Calculated properties

compound; symmetry; system; functional; work function Φ [eV]; measured
(101̄0) ordered Ta₀.₅Nb₀.₅C surface; R3̄m, #166; 5.5 Å film; revPBE; 4.0; -
Pt2Si; I4/mmm; (100) surface, 5.9 Å film; PBEsol; 5.1; Pt2Si (I4/mmm): work function 5.17 eV (photoemission in ultrahigh vacuum)
(101̄0) Ta₂NbN₃ surface; P6̄2m, #189; 18.0 Å film; PBEsol; 4.7; -
(101̄0) delafossite copper indium oxide surface; R3̄m, #166; 4.8 Å film; PBE; 5.3; -